strained cells' stresses (r2SCAN) run on wurtzite-stannite ZnCu2GeS4 finished: P-wave modulus M as provided to AMSET = 121 GPa
r2SCAN+U run on melilite CoSr2Si2O7 finished: V/N = 13.9 Å3/atom
r2SCAN run on CdSc2N (Pmmn) finished: formation energy = -1.19 eV per atom
HSE06 run on Ta2Cd2O7 (Fd-3m) finished: formation energy = -2.33 eV per atom
r2SCAN run on MoVTi3 (P2_1/m), (0 1 0) surface finished: workfunction = 4.29 eV
r2SCAN run on CoPbGe (F-43m) finished: largest site-resolved magnetic moment = 0.80 μ_B, volume magnetization μ0M = 0.00 T, absolute value of the spin polarization at EF = 0.00 %, magnetic energy difference ΔE = E_other − EFM (lowest-energy other order) = -7 meV per magnetic atom
r2SCAN+DMFT at 600 K with a fixed double counting, paramagnetic, with an assumed rate for phonons run on AlCo2Gd2 (Immm) (remark: with mostly assumed scattering) finished: DMFT resistivity at 600 K = 61 micro-ohm cm, DMFT Seebeck coefficient at 600 K = -17.3 μV/K
r2SCAN+rVV10 run on zinc-blende ZnS (F-43m) finished: formation energy = -0.97 eV per atom [expt.: formation enthalpy = -203 kJ/mol (zinc blende, 298 K)]
HSE06 run on Na3TeF (Pm-3m) finished: V/N = 20.6 Å3/atom
r2SCAN run on Zr5Al3N (P63/mcm), (11-21) surface finished: surface energy per unit area = 1.92 J/m2
G₀W₀@r2SCAN (with r2SCAN's spin-orbit coupling added) run on LiKTe (P4/nmm) finished: theoretical lowest direct G₀W₀ quasiparticle gap including SOC = 4.04 eV, theoretical G₀W₀+SOC gap difference Eg(direct) − Eg(fundamental) = 0.00 eV
AMSET (on r2SCAN's bands) run on Sb2S3 (P2_1/c) finished: photodiode electron mobility μn = 20.6 cm²/Vs, hole mobility in the photodiode = 18.5 cm²/Vs
r2SCAN run on InMg8 (I4/mmm) finished: formation energy = -0.04 eV per atom
r2SCAN+rVV10 run on BaSi4O9 (P-6c2) finished: shear modulus = 82 GPa, elastic modulus = 208 GPa
r2SCAN run on GaNdC (C2/m) finished: mass per unit volume = 6.53 g/cm³, ΔE vs. competing phases = -4 meV/atom, density of states at the Fermi energy = 0.16 per eV per atom
r2SCAN run on V3Sr5O12F (P6_3/m), (0001) surface finished: ionisation energy = 5.99 eV
r2SCAN+rVV10 run on BiNi2Te (P-6m2), (11-22) surface, spin-restricted finished: surface energy per unit area = 0.79 J/m2
r2SCAN run on MgSb2 (I4_122), temperature: 600, carriers: electrons, doping: 19 finished: P-wave modulus M as provided to AMSET = 52 GPa
HSE06 run on Zr12Li2O25 (P1) finished: theoretical E_gap = 6.03 eV
Boltzmann equation in PET-MAD, on a structure that the potential relaxed and DFT didn't run on orthorhombic perovskite TiCaO3, temperature: 300 finished: relative coherence contribution to the lattice thermal conductivity at 300 K (BTE, machine-learned potential) = 30.00 %, τ_4ph⁻¹/τ_tot⁻¹ for heat-carrying phonons at T = 300 K (machine-learned potential, Boltzmann equation) = 16.0 %, phonon MFP at 50% of cumulative κL at 300 K from the Boltzmann transport equation with an MLIP = 3.0 nm, phonon thermal conductivity along a at 300 K from the BTE with MLIP force constants = 4.68 W/(m K), BTE-calculated LTC along the b axis at 300 K using a machine-learning force field (MLFF) = 4.55 W/(m K), c-axis κ_lat at 300 K from Boltzmann transport with a machine-learned force field = 4.39 W/(m K) [expt.: thermal conductivity = 0.0439 W/(cm K) (335.2 K), thermal conductivity = 0.0473 W/(cm K) (317.8 K)]
the bands' velocities (r2SCAN, with PBEsol's spin-orbit correction) run on BaIrIn2 (Cmcm) finished: Drude plasma frequency calculated with r2SCAN = 3.25 eV
perturbation theory (r2SCAN) run on AlCuSeS (I2_12_12_1) finished: high-frequency dielectric constant used as input to AMSET = 6.5
r2SCAN run on In2Ag3Rb (Cmcm) finished: shear modulus = 17 GPa, elastic modulus = 44 GPa
r2SCAN run on AlNiHf (P-62m), (0001) surface, spin-restricted finished: surface energy per unit area = 2.29 J/m2
HSE06 run on In2ZnCu2S5 (C222_1), temperature: 300 finished: largest principal value of the lattice thermal conductivity tensor at 300 K (HSE06, phonon BTE) = 8.07 W/(m K), average isotopically pure lattice thermal conductivity at 300 K (BTE, HSE06) = 7.69 W/(m K), HSE06-BTE ratio of four-phonon to total scattering for heat-conducting modes at T = 300 K = 18.6 %, phonon mean free path at 50% cumulative lattice thermal conductivity at 300 K (BTE, HSE06) = 212.5 nm, phonon thermal conductivity along a at 300 K from the BTE with HSE06 force constants = 7.73 W/(m K), HSE06-BTE κl ∥ b at 300 K = 7.16 W/(m K)
r2SCAN run on TcV8 (I4/mmm) finished: mass per unit volume = 7.01 g/cm³, ΔE vs. competing phases = 3 meV/atom, cohesive energy (E_coh) = 4.96 eV per atom, density of states at the Fermi energy = 1.26 per eV per atom
r2SCAN run on calcite-type InBO3 finished: mass per unit volume = 5.50 g/cm³, ΔE vs. competing phases = -90 meV/atom, cohesive energy (E_coh) = 5.68 eV per atom
r2SCAN+rVV10 run on Hg2Y5Te2 (Cmce) finished: minimum directional plasma frequency = 1.12 eV, largest principal plasma frequency = 1.17 eV, ħω_p,a = 1.17 eV, ωp,b = 1.12 eV, plasma frequency for light polarized along c = 1.15 eV, rms group velocity of electrons at the Fermi energy = 1.87 10⁵ m/s
r2SCAN+rVV10 run on ZnMgGe2As4 (I-4), (1 1 0) surface finished: surface energy per unit area = 0.80 J/m2
r2SCAN+rVV10 run on Ga2Te5 (I4/m), (1 1 0) surface finished: ionisation energy = 5.17 eV
r2SCAN+rVV10 run on AgGeSiP3 (Cm) finished: V/N = 19.9 Å3/atom
r2SCAN run on rock-salt YS (Fm-3m) finished: V/N = 21.1 Å3/atom [expt.: volume = 20.65 Å³/atom (diffraction)]